How well do first-principles methods describe GdP5 (P21/m)?

Volume
- calculated, r2SCAN meta-GGA: 20.74 Å³/atom
- calculated, GGA-PBEsol: 19.63 Å³/atom
- calculated, CHGNet 0.3.0 (machine-learned potential): 20.22 Å³/atom
- measured: 20.33 Å³/atom (diffraction)